First-principles data

We ran WC on hexagonal AgYAs (space group P-6m2) (on the lattice of YPdAs) and found that its calculated E_gap is 0.0 eV.
When tetragonal RuSrO3 (space group I4/mcm) (-2% uniaxial strain along [001]) is calculated with HSE06 hybrid DFT, the average volume per atom is 12 A^3/atom. Experimentally, unstrained RuSrO3 (Pnma) has a volume of 12.08 Å³/atom (diffraction).